Fr2BiCu3F11 in Cm by r2SCAN+U → mass density 5.87 g/cm³, energy relative to competing phases 36 meV/atom
Ru₃B in No. 182, (11-21) face by r²SCAN → E_surf 2.0 J/m^2
ZrBi₂CaS₆ in No. 14 by r²SCAN → computed smallest valence-to-conduction band separation at the same k-point 1.82 eV
Cu₇Ni₂H₆Si₁₂CO₃₈ in No. 2 by r2SCAN+U+rVV10 → formation energy -2.1 eV atom⁻¹
Co2FeRuS5 in Pca21 by r2SCAN+rVV10 → formation energy -0.4 eV atom⁻¹
MoCsO₃F in No. 113 by r2SCAN+rVV10 → atomic volume 16 Å³/atom
VIn₃Fe₂O₉ in No. 186 by r2SCAN+U → bulk modulus K 186 GPa
AuFeV in No. 129 by GGA-PBEsol → mass density 12.39 g/cm³, energy relative to competing phases 54 meV/atom, total DOS at the Fermi energy 0.68 per eV per atom
Sc₂CaSrO₅ in No. 26, NSP calculation by r²SCAN → mass density 4.21 g/cm³, crystal binding energy relative to isolated atoms 6.41 eV atom⁻¹
GeTe in No. 160 by vdW-DF-cx → atomic volume 36 Å³/atom; vs experiment: GeTe (Fm-3m): volume = 27.16 Å³/atom (diffraction)
V3Fe5Zn2 in P4/nmm by PET-OMat, harmonic, on a structure that the potential relaxed and DFT didn't → MLIP-predicted lowest ω_opt(Γ) (< 0 if imaginary) 34 cm^-1, highest zone-centre mode wavenumber from an ML force field neglecting LO/TO splitting 290 cm^-1, lowest vibrational wavenumber among modes that double the unit cell (machine-learned force field, negative when imaginary) 17 cm^-1, MLIP minimum phonon frequency ω_min (negative if imaginary, otherwise 0) 0 cm^-1, MLIP maximum phonon frequency 308 cm^-1, ⟨ωph⟩ (ML potential) 186 cm^-1
PtNbGe in No. 62 by the RPA on formation and cohesion (on r2SCAN's orbitals) → compound formation energy from RPA total energies -0.60 eV atom⁻¹, RPA cohesive energy 6.07 eV atom⁻¹
NiVSi₂ in No. 65 by r²SCAN → formation energy -0.5 eV atom⁻¹
FeTaO4 in P2/c by r2SCAN+U+rVV10 → maximum local moment m_max 3.94 μ_B, Js 0.00 T, min(E_non-FM) − EFM -37 meV per magnetic atom; vs experiment: FeTaO4 (P42/mnm): ordered moment = 2.96 μB (for Fe, 77 K)
Nb₂TaLiN₄ in No. 34 by r²SCAN → modulus of rigidity (G) 197 GPa, E 478 GPa
La2Mg3N4 in P-3m1 by r²SCAN → mass density 4.89 g/cm³, energy relative to competing phases 81 meV/atom, crystal binding energy relative to isolated atoms 4.68 eV atom⁻¹